formula; space group; case; expt.; theory; remark; result
InAl4P5 (indium aluminum phosphide); R3m; at 1.5 GPa; -; PBEsol; without LO-TO splitting; highest optical phonon frequency at Γ 474 cm^-1
BeS (beryllium sulfide); P-3m1; -2% biaxial strain in the (0001) plane; unstrained BeS (F-43m): band gap = 5.5 eV; PBEsol+D3(BJ); -; computed band-gap energy 3.26 eV
LuNbO4 (lutetium niobium oxide); F-43m; -; -; BEEF-vdW; without LO-TO splitting; highest optical phonon frequency at Γ 936 cm^-1
LuAu5 intermetallic; F-43m; -; -; SevenNet-0 (machine-learned potential); without LO-TO splitting; highest optical phonon frequency at Γ 226 cm^-1
NaLiCd3O4 (sodium lithium cadmium oxide); Cm; -; -; MACE-MPA-0 (machine-learned potential); -; lowest Γ-point phonon frequency excluding acoustic modes (imaginary reported as negative) 52.17 cm^-1
Ti2SiGe; Pmmm; -; -; r2SCAN; -; lowest Γ-point phonon frequency excluding acoustic modes (imaginary reported as negative) 90.05 cm^-1
AcZn2PN4; I-42m; -; -; r2SCAN+rVV10; -; reciprocal of the direction-averaged inverse hole effective mass 0.762 m₀
Tl2BaPtO4 (thallium barium platinum oxide); I-4m2; -; -; r2SCAN; -; lowest Γ-point phonon frequency excluding acoustic modes (imaginary reported as negative) -110.4 cm^-1
Na2SnGeCl6; R3; -; -; HISS; -; compression modulus 6 GPa
CuBC4N4; P-43m; -; a = 5.431 Å (X-ray diffraction), density = 1.94 g/cm³ (experimental density, not X-ray); r2SCAN; -; "unit cell dimension a 5.385 Å; ρ 1.897 g/cm^3; nearest-neighbor distance averaged over all atoms 1.273 Å"
Li2AcGaSe3S; Cm; -; -; SCAN0; -; computed band-gap energy 3.90 eV
Mg2InHf3Ir6 intermetallic; Immm; -; -; LDA; doubtful: it includes the strain energy of another functional's geometry; enthalpy of formation -0.78 eV atom⁻¹
NiC2N2Se2; C2/m; -; -; r2SCAN+rVV10; -; mean atomic volume 17.3 Å³/atom
InAl2NP2; I-4m2; -; -; PET-OMAD-S (machine-learned potential); without LO-TO splitting; highest optical phonon frequency at Γ 483 cm^-1
Cd3SnTe4 (cadmium tin telluride); I-42m; -; -; r2SCAN; -; enthalpy of formation -0.39 eV atom⁻¹
AuAlSe2; I-42d; -; -; LDA; doubtful: it includes the strain energy of another functional's geometry; enthalpy of formation -0.42 eV atom⁻¹
MgMnNi4Au2N2; I4/mmm; -; -; HSE06; not the ground state; "density of states N(E) averaged over approximately EF ± 0.4 eV 0.166 states/eV per atom; spin polarization P close to the Fermi level -12.96 %; highest spin magnetic moment among all atomic sites 3.496 Bohr magnetons"
Y2TeS; R-3m; -; -; PBEsol; -; electrical resistivity at 300 K 48.5 μΩ-cm
Sc2InAlN4 (scandium indium aluminum nitride); R-3m; -1.5% biaxial strain in the (0001) plane; -; PET-OMAD-S (machine-learned potential); -; "directionally averaged lattice thermal conductivity κL at 300 K 11.50 W m⁻¹ K⁻¹; κ_lat ⊥ c at 300 K 14.03 W m⁻¹ K⁻¹; lattice thermal conductivity κL along c at 300 K 6.446 W m⁻¹ K⁻¹; mean phonon thermal conductivity κph at 300 K, excluding phonon-isotope scattering 11.51 W m⁻¹ K⁻¹"
LaCuOTe; P4/nmm; -; -; MS0; -; mean atomic volume 20.1 Å³/atom
Ca4Mn4Sn3Ge (calcium manganese tin germanide); I4mm; -; -; MACE-MPA-0 (machine-learned potential); not the ground state; compression modulus 40 GPa
Ca4N2BrI; R-3m; -; -; r2SCAN; -; enthalpy of formation -1.56 eV atom⁻¹
LaPdGaAl; R3m; -; -; r2SCAN; -; "unit cell dimension a 4.272 Å; lattice parameter c 16.53 Å; ρ 6.522 g/cm^3; nearest-neighbor distance averaged over all atoms 2.709 Å"
Rb2Mg2SbBi; P4mm; -; -; r2SCAN; -; mean atomic volume 35.0 Å³/atom
ZrAgInAl; Pmmm; on the lattice of ZrZnInAl; -; r2SCAN; -; electrical resistivity at 300 K 12.5 μΩ-cm
Sc2ZnAl3 intermetallic; Pmm2; -; -; r2SCAN; -; "density of states N(E) averaged over approximately EF ± 0.2 eV 0.433 states/eV per atom; polarization-averaged intraband plasma energy 4.325 eV; direction-averaged ρλ 15.64 10⁻¹⁶ Ω m²"
NaSrAlH6 (sodium strontium aluminum hydride); F-43m; -; -; LDA; doubtful: it includes the strain energy of another functional's geometry; enthalpy of formation -0.42 eV atom⁻¹
Zr4NiRu intermetallic; I422; -; -; PBEsol; -; compression modulus 127 GPa
ZnGa2Se2 (zinc gallium selenide); R-3m; -; -; r2SCAN; -; enthalpy of formation -0.31 eV atom⁻¹
Hf3NbAl2 intermetallic; P-3m1; -; -; HSE06; -; density of states N(E) averaged over approximately EF ± 0.2 eV 0.616 states/eV per atom
Zr5Zn; P4/mmm; -; -; PBEsol; without LO-TO splitting; highest optical phonon frequency at Γ 195 cm^-1
BaLaZr2O5 (barium lanthanum zirconium oxide); P4/mmm; -; -; vdW-DF2; -; density of states N(E) averaged over approximately EF ± 0.2 eV 0.251 states/eV per atom